Computed values

[HSE06] Be2Si2P3As in #5: electron effective mass = 0.32 m_e
[SevenNet-l3i5 (machine-learned potential)] HgRbNO3Cl2 in #194: bulk modulus B = 15 GPa
[r²SCAN+D3(BJ)] CuK2C2O6 in #43 (remark: doubtful): mh* (harmonic average over directions) = 5.864 m_e
[r2SCAN] MgCu2-type Ni2Y: heat of formation = -0.39 eV atom⁻¹
[HSE06@PBE] CdPbS2 in #156: calculated E_gap = 1.83 eV
[WC] Al5CuRh4 in #123: D(E) averaged from about 0.2 eV below to about 0.2 eV above EF = 0.243 states/eV per atom
[Vashishta (force field)] SiO2 in #182: volume = 15.1 Å³ per atom [measured: SiO2 (P3221): volume 12.55 Å³/atom (diffraction)]
[EAM (force field)] Ag3Pt in #221: bulk modulus B = 141 GPa
[SevenNet-l3i5 (machine-learned potential)] Ca2NdRuO6 in Fm-3m: softest optical mode frequency at q = 0 (negative if unstable) = -227.6 cm⁻¹
[EAM (force field)] Ni3FeTi4 in #123: C44 = 92.73 GPa, Poisson's ratio (Voigt–Reuss–Hill average) = 0.343, longitudinal sound velocity vl (polycrystalline) = 5.588 km/s, transverse acoustic velocity vT in polycrystalline form = 2.730 km/s, Debye temperature from elastic constants = 377.7 K
[PBEsol] Ga3Co4Ge in #166, on the lattice of Co4Ga3Sn: transverse acoustic velocity vT in polycrystalline form = 2.498 km/s, Debye temperature from elastic constants = 360.5 K
[GAM] Ga4InPAs4 in #160, at 6 GPa: volume = 22.9 Å³ per atom